Compound & Symmetry & System & Method & Remark & Computed band gap [eV] & experiment \\
\hline
CsInO2 & P63/mmc & at 4 GPa & GW (G0W0 from PBE) & - & 3.59 & - \\
YIn2N3 & C2/c & -4.5% biaxial strain in the (001) plane, other dimensions held & PBE0@PBE & - & 3.08 & - \\
GeSb$_{2}$S$_{4}$ & R3m & - & hybrid DFT (HSE06) & doubtful: the step to a band edge, which was taken from another method's bands, may not hold here & 0.28 & - \\
ZnCdSSe & P3m1 & (0001) biaxial strain, ε = -1% & DFT (LDA) & - & 1.09 & Cd0.5Zn0.5S0.5Se0.5 (wurtzite, P63mc): band gap 2.45 eV (film, 300 K, optical transmission) \\